compound & symmetry & system & experiment & method & remark & result \\
\hline
V$_{3}$C$_{2}$ & Cmcm & (010) slab, 18.6-Å-thick slab & - & r²SCAN+rVV10 & - & calculated band gap 0.00 eV \\
FeCo$_{7}$ & P$\bar{6}$m2 & - & - & DFT-PBEsol & - & lowest optical phonon frequency at Γ (imaginary shown as negative) 53.12 cm⁻¹ \\
RuNi$_{5}$ & Pmmn & (010) slab, 11.2-Å-thick slab & - & DFT-HSE06 & - & net magnetic moment μ 1.06 μ_B/atom \\
Ta$_{4}$Mo & I4/m & (100) slab, 18.2-Å-thick slab & - & DFT-PBEsol & - & electronic DOS in a window of about ±0.2 eV centered on the Fermi energy 1.005 states/eV per atom \\
Al2SSe2 & I41md & P substituting for S, 1 in 6 & - & DFT-PBEsol & - & net spin magnetic moment per cell 1 μB; maximum local spin moment 0.432 μB \\
Ca$_{2}$MgCu$_{4}$ & I4/mcm & - & - & PET-OMAD-S (machine-learned potential) & - & G$_{Hill}$ 9.30 GPa; Young's modulus (Voigt–Reuss–Hill average) 26.29 GPa; c$_{11}$ 74.76 GPa; c$_{12}$ 45.76 GPa; c$_{13}$ 33.70 GPa; c$_{33}$ 78.70 GPa \\
La3ScZn4 & P4/mmm & - & - & PET-MAD-S 1.6 (machine-learned potential) & - & E$_{form}$ -0.32 eV/atom \\
ZrFe$_{6}$Ge$_{6}$ & P6/mmm & neutral vacancy on the Fe sublattice, supercell size: 39 atoms, reference: pure elements & - & DFT-PBEsol & not the ground state & ΔE$_{f}$ 0.75 eV \\
BaCaRh$_{2}$Ge$_{2}$ & P4mm & neutral antisite Ge on the Rh sublattice, supercell size: 24 atoms, reference: pure elements & - & r²SCAN+SOC & doubtful: it includes the strain energy of another functional's geometry & ΔE$_{f}$ 2.25 eV \\
TaMoSi & Pnma & (100) surface, 10.2 Å film & - & DFT-PBEsol & - & electronic DOS in a window of about ±0.2 eV centered on the Fermi energy 0.734 states/eV per atom \\
rocksalt gallium mononitride & Fm$\bar{3}$m & substitutional Br on the N site, 1 out of 27 & - & SevenNet-0 (machine-learned potential) & - & ΔE$_{sub}$ 4.53 eV \\
Ca$_{4}$Pt$_{3}$ & R$\bar{3}$m & neutral vacancy on the Ca sublattice (5-fold site), 28-site supercell, μ_Pt at the Pt-rich limit & - & r²SCAN+SOC & doubtful: it includes the strain energy of another functional's geometry & ΔE$_{f}$ 0.91 eV \\
Sc$_{10}$Ag$_{8}$SnSi & I4/mmm & - & - & DFT-HSE06 & - & electronic DOS in a window of about ±0.4 eV centered on the Fermi energy 0.604 states/eV per atom; Sc$_{5}$Ag$_{4}$Si–Sc$_{5}$Ag$_{4}$Sn mixing energy (P4/mmm endmembers as reference) 11.40 meV/atom \\
Fe$_{2}$Co$_{3}$Ni$_{2}$ & C2/m & (100) slab, 7.7-Å-thick slab & - & PBEsol+DMFT & - & calculated band gap 0.00 eV \\
SrAuSbTe$_{3}$ & P2$_{1}$/m & (010) slab, 4.4-Å-thick slab & - & DFT-PBEsol & - & electron affinity χ 4.10 eV \\
RbScO$_{2}$ & I$\bar{4}$2d & - & RbScO2 (P63/mmc): volume 14.63 Å³/atom (diffraction) & DFT-HSE06 & - & mean atomic volume 19.2 Å3/atom \\